Calculated properties

| formula | space group | case | method | volume [Å³ per atom] | expt. |
|---|---|---|---|---|---|
| Rb2CsI3 | P-3m1, no. 164 | - | PET-OMAD-S (machine-learned potential) | 42.8 | - |
| tetragonal PTO | P4mm, no. 99 | -1.6% (001) biaxial strain | PBE+U | 13.3 | unstrained PbTiO3 (P4mm): volume = 12.66 Å³/atom (90 K, diffraction) |
| AlGaSb2 | P-4m2, no. 115 | - | r²SCAN | 29.2 | - |
| Mg2BaSb2 | P-3m1, no. 164 | +0.8% (0001) biaxial strain | PET-OMAD-S+D3(BJ) (machine-learned potential) | 30.4 | unstrained Mg2BaSb2 (P-3m1): volume = 31.92 Å³/atom (diffraction) |
| antifluorite lithium oxide | - | +2.4% (111) biaxial strain | rigid-ion Morse (force field) | 8.5 | unstrained Li2O (Fm-3m): volume = 8.18 Å³/atom (diffraction) |
| L12 Pt3Lu | - | - | PET-OMAD-S (machine-learned potential) | 16.4 | volume = 16.33 Å³/atom (diffraction) |
| NbTa2N3 | R32, no. 155 | +3.6% (0001) biaxial strain | AM05 | 11.3 | - |
| Al3PAs2 | P3m1, no. 156 | +2% (10-10) biaxial strain | GFN1-xTB (tight binding) | 22.0 | - |